DFT results

formula & symmetry & method & remark & result & experimental value \\
\hline
Bi$_{2}$AlCrO$_{6}$ & R3 & r2SCAN+U & - & highest phonon frequency 721 cm-1; mean phonon frequency 341 cm-1; Debye temperature of the mean phonon frequency 654 K; widest phonon gap 46 cm-1; zero point energy 63.4 meV/atom; isochoric specific heat at 298 K 0.328 J/(g K) & - \\
Sc$_{2}$SnTe$_{4}$ & C2/m & r2SCAN+rVV10 & may be too low, without LO-TO splitting & highest phonon frequency 255 cm-1 & - \\
Ca$_{3}$CoIrO$_{6}$ & C2/c & r2SCAN+U & - & highest phonon frequency 681 cm-1; mean phonon frequency 306 cm-1; Debye temperature of the mean phonon frequency 588 K; widest phonon gap 48 cm-1; zero point energy 57.0 meV/atom; isochoric specific heat at 298 K 0.479 J/(g K) & - \\
MgZn$_{2}$Te$_{3}$ & Cc & r2SCAN+rVV10 & - & highest phonon frequency 276 cm-1; highest longitudinal phonon frequency at gamma 276 cm-1; mean phonon frequency 139 cm-1; Debye temperature of the mean phonon frequency 266 K; widest phonon gap 56 cm-1; zero point energy 25.8 meV/atom & - \\
Mg$_{2}$NF & I4$_{1}$/amd & r2SCAN & - & highest phonon frequency 699 cm-1; highest longitudinal phonon frequency at gamma 699 cm-1; mean phonon frequency 354 cm-1; Debye temperature of the mean phonon frequency 679 K; widest phonon gap 0 cm-1; zero point energy 65.8 meV/atom & - \\
CrVS$_{4}$ & P$\bar{6}$m2 & r2SCAN+rVV10 & may be too low, without LO-TO splitting & highest phonon frequency 452 cm-1 & - \\
Na$_{4}$Ag$_{3}$Cl$_{8}$ & C2/m & r2SCAN & has imaginary modes; may be too low, without LO-TO splitting & highest phonon frequency 258 cm-1 & - \\
NaHoS$_{2}$ & R$\bar{3}$m & r2SCAN & - & highest phonon frequency 313 cm-1; highest longitudinal phonon frequency at gamma 313 cm-1; mean phonon frequency 180 cm-1; Debye temperature of the mean phonon frequency 346 K; widest phonon gap 0 cm-1; zero point energy 33.5 meV/atom & - \\
cinnabar-type mercury telluride & - & r2SCAN+rVV10 & - & highest phonon frequency 180 cm-1; highest longitudinal phonon frequency at gamma 176 cm-1; mean phonon frequency 80 cm-1; Debye temperature of the mean phonon frequency 154 K; widest phonon gap 26 cm-1; zero point energy 15.0 meV/atom & HgTe (F-43m): Debye temperature 141.5 K; HgTe (zincblende, F-43m): zone-centre LO phonon 17.1 meV (4 K) \\
RhSbO$_{4}$ & P2$_{1}$/c & r2SCAN & - & highest phonon frequency 780 cm-1; mean phonon frequency 409 cm-1; Debye temperature of the mean phonon frequency 785 K; widest phonon gap 147 cm-1; zero point energy 76.1 meV/atom; isochoric specific heat at 298 K 0.370 J/(g K) & - \\
Ti3O5 & C2/m & r2SCAN+U & - & highest phonon frequency 817 cm-1; highest longitudinal phonon frequency at gamma 817 cm-1; mean phonon frequency 380 cm-1; Debye temperature of the mean phonon frequency 728 K; widest phonon gap 0 cm-1; zero point energy 70.6 meV/atom & - \\
Ba$_{6}$IrP$_{2}$Br$_{3}$ & C2/m & r2SCAN+rVV10 & - & highest phonon frequency 250 cm-1; highest longitudinal phonon frequency at gamma 250 cm-1; mean phonon frequency 100 cm-1; Debye temperature of the mean phonon frequency 191 K; widest phonon gap 36 cm-1; zero point energy 18.5 meV/atom & - \\
Ca$_{2}$ZnO$_{3}$ & Cmc2$_{1}$ & r2SCAN & - & highest phonon frequency 610 cm-1; highest longitudinal phonon frequency at gamma 610 cm-1; mean phonon frequency 300 cm-1; Debye temperature of the mean phonon frequency 576 K; widest phonon gap 0 cm-1; zero point energy 55.8 meV/atom & - \\
Ba2TiS4 & Pnma & r2SCAN+rVV10 & - & highest phonon frequency 505 cm-1; highest longitudinal phonon frequency at gamma 505 cm-1; mean phonon frequency 183 cm-1; Debye temperature of the mean phonon frequency 351 K; widest phonon gap 176 cm-1; zero point energy 34.0 meV/atom & - \\
Ti$_{3}$V$_{2}$O$_{9}$ & C2/c & r2SCAN+U & - & highest phonon frequency 806 cm-1; mean phonon frequency 387 cm-1; Debye temperature of the mean phonon frequency 743 K; widest phonon gap 0 cm-1; zero point energy 72.0 meV/atom; isochoric specific heat at 298 K 0.665 J/(g K) & - \\
CaMg$_{2}$S$_{3}$ & P$\bar{3}$m1 & r2SCAN & - & highest phonon frequency 387 cm-1; highest longitudinal phonon frequency at gamma 387 cm-1; mean phonon frequency 217 cm-1; Debye temperature of the mean phonon frequency 416 K; widest phonon gap 0 cm-1; zero point energy 40.3 meV/atom & - \\
CuO & I4/m & r2SCAN & - & highest phonon frequency 592 cm-1; highest longitudinal phonon frequency at gamma 585 cm-1; mean phonon frequency 318 cm-1; Debye temperature of the mean phonon frequency 611 K; widest phonon gap 54 cm-1; zero point energy 59.2 meV/atom & CuO (C2/c): Debye temperature 390 K (calorimetric, low-temperature heat capacity) \\
lanthanum tungsten nitride (LaWN$_{3}$) & R3c & r2SCAN & - & highest phonon frequency 983 cm-1; mean phonon frequency 353 cm-1; Debye temperature of the mean phonon frequency 677 K; widest phonon gap 95 cm-1; zero point energy 65.7 meV/atom; isochoric specific heat at 298 K 0.262 J/(g K) & - \\
LaY$_{7}$O$_{12}$ & C2/c & r2SCAN & - & highest phonon frequency 614 cm-1; highest longitudinal phonon frequency at gamma 614 cm-1; mean phonon frequency 311 cm-1; Debye temperature of the mean phonon frequency 596 K; widest phonon gap 24 cm-1; zero point energy 57.8 meV/atom & - \\
magnesium sulfate (MgSO$_{4}$) & Pnma & r2SCAN & - & highest phonon frequency 1290 cm-1; highest longitudinal phonon frequency at gamma 1290 cm-1; mean phonon frequency 521 cm-1; Debye temperature of the mean phonon frequency 1000 K; widest phonon gap 281 cm-1; zero point energy 96.9 meV/atom & - \\
Tm2Sn2O7 & Fd-3m & r2SCAN & - & highest phonon frequency 784 cm-1; mean phonon frequency 345 cm-1; Debye temperature of the mean phonon frequency 663 K; widest phonon gap 20 cm-1; zero point energy 64.2 meV/atom; isochoric specific heat at 298 K 0.309 J/(g K) & - \\
rubidium hydroxide (RbOH) & Cmc2$_{1}$ & r2SCAN & - & highest phonon frequency 3613 cm-1; highest longitudinal phonon frequency at gamma 3613 cm-1; mean phonon frequency 667 cm-1; Debye temperature of the mean phonon frequency 1280 K; widest phonon gap 2587 cm-1; zero point energy 124.1 meV/atom & - \\
Ba$_{4}$Nb$_{3}$O$_{12}$ & P6$_{3}$mc & r2SCAN & has imaginary modes; may be too low, without LO-TO splitting & highest phonon frequency 821 cm-1 & - \\
MgNbOsAl & F$\bar{4}$3m & r2SCAN & - & highest phonon frequency 399 cm-1; mean phonon frequency 233 cm-1; Debye temperature of the mean phonon frequency 448 K; widest phonon gap 35 cm-1; zero point energy 43.4 meV/atom; isochoric specific heat at 298 K 0.265 J/(g K) & - \\
Cu$_{2}$NiSnO$_{4}$ & P2/m & r2SCAN+U & - & highest phonon frequency 741 cm-1; highest longitudinal phonon frequency at gamma 718 cm-1; mean phonon frequency 334 cm-1; Debye temperature of the mean phonon frequency 641 K; widest phonon gap 43 cm-1; zero point energy 62.1 meV/atom & - \\
WMoSeS$_{3}$ & P3m1 & r2SCAN+rVV10 & - & highest phonon frequency 468 cm-1; highest longitudinal phonon frequency at gamma 468 cm-1; mean phonon frequency 267 cm-1; Debye temperature of the mean phonon frequency 512 K; widest phonon gap 35 cm-1; zero point energy 49.6 meV/atom & - \\
TlFe2S3 & P21/m & r2SCAN & - & highest phonon frequency 409 cm-1; highest longitudinal phonon frequency at gamma 404 cm-1; mean phonon frequency 190 cm-1; Debye temperature of the mean phonon frequency 364 K; widest phonon gap 69 cm-1; zero point energy 35.3 meV/atom & - \\
CuGaGeTe$_{4}$ & I$\bar{4}$ & r2SCAN+rVV10 & - & highest phonon frequency 232 cm-1; highest longitudinal phonon frequency at gamma 232 cm-1; mean phonon frequency 128 cm-1; Debye temperature of the mean phonon frequency 246 K; widest phonon gap 19 cm-1; zero point energy 23.9 meV/atom & - \\
SrMgSi & Pnma & r2SCAN & may be too low, without LO-TO splitting & highest phonon frequency 301 cm-1 & - \\
TmCuS$_{2}$ & Pnma & r2SCAN & - & highest phonon frequency 374 cm-1; highest longitudinal phonon frequency at gamma 374 cm-1; mean phonon frequency 178 cm-1; Debye temperature of the mean phonon frequency 341 K; widest phonon gap 45 cm-1; zero point energy 33.1 meV/atom & - \\
Y$_{2}$Mo$_{4}$O$_{15}$ & P2$_{1}$/c & r2SCAN & - & highest phonon frequency 999 cm-1; highest longitudinal phonon frequency at gamma 999 cm-1; mean phonon frequency 383 cm-1; Debye temperature of the mean phonon frequency 735 K; widest phonon gap 329 cm-1; zero point energy 71.3 meV/atom & - \\
ScMn$_{6}$Ge$_{6}$ & P6/mmm & r2SCAN & - & highest phonon frequency 344 cm-1; mean phonon frequency 201 cm-1; Debye temperature of the mean phonon frequency 386 K; widest phonon gap 0 cm-1; zero point energy 37.5 meV/atom; isochoric specific heat at 298 K 0.367 J/(g K) & - \\